Crystal	Symmetry	System	measured	Theory	Remark	Result
AlGaIn2Se6	Cm	-	-	DFT-PBEsol	doubtful: the result may have an error that comes from the set-up or the analysis	mean distance from the Se site to its first shell of neighbours 2.643 Å
AlScYN3	Cm	+3% uniaxial strain along [010]	-	MS2	-	calculated band gap 0.67 eV
Zr5SiN8	R-3m	-	-	DFT-PBE	-	density 5.491 g/cm³; mean distance to the nearest neighbour 2.056 Å; lattice constant a 6.433 Å; lattice constant c 15.09 Å; mean distance from the Zr site to its first shell of neighbours 2.170 Å
NbTiHf2N4	Imma	Imma order with 46% unlike pairs	-	TPSS	doubtful: it includes the strain energy of another functional's geometry	energy relative to the P2/m order 0.417 meV/atom
GaCuSiO4	Cc	+1% biaxial strain in the (001) plane, other dimensions held	-	DFT (r2SCAN)	-	electron effective mass 1.08 electron masses
ZnCd3Se4	P-43m	-	-	PET-MAD-S 1.6 (machine-learned potential)	-	volume 27.2 Å³ per atom
Pt2GeSi	Pmm2	on the lattice of Ni2GeSi	-	WC	-	calculated band gap 0.00 eV
GaInSe2	I222	-	-	DFT (LDA)	-	volume 23.4 Å³ per atom
GeSi11	Cm	+1.2% biaxial strain in the (001) plane	-	GFN1-xTB (tight binding)	-	calculated smallest direct gap 0.740 eV
YSc2GaN4	C2/m	-	-	DFT-PBEsol	-	density 5.429 g/cm³; mean distance to the nearest neighbour 2.214 Å; lattice constant a 10.61 Å; lattice constant b 3.197 Å; lattice constant c 5.552 Å; β of the conventional cell 98.56 °
GaNi2La2As	Imm2	-	-	DFT (LDA)	-	density of states within about 0.2 eV of the Fermi level 0.630 states/eV per atom
CuAlO2	P63/mmc	on the lattice of ScCuO2	unstrained CuAlO2 (R-3m): electronic permittivity = 5.1 (single crystal, in the basal plane, fit to refractive-index dispersion from interference fringes)	DFT-PBEsol	-	lowest optical phonon at the zone centre (negative if imaginary) 80.42 cm⁻¹; mean electronic relative permittivity 5.203; long-wavelength refractive index (mean over directions) 2.281
iron monoantimonide	P63/mmc	spins alternating (10-10) planes	-	DFT (r2SCAN)	-	density of states within about 0.4 eV of the Fermi level 0.666 states/eV per atom; largest spin moment on one atom 2.317 μB
indium monotelluride	Fm-3m	-2.4% biaxial strain in the (001) plane	-	PET-OMat-S (machine-learned potential)	without LO-TO splitting	highest zone-center phonon 95 cm⁻¹
BiAlSb2	P-4m2	-	-	MACE-MPA-0+D3(BJ) (machine-learned potential)	-	lowest optical phonon at the zone centre (negative if imaginary) 22.79 cm⁻¹
MoHfN2	P-6m2	-	-	DFT (r2SCAN)	-	volume 12.6 Å³ per atom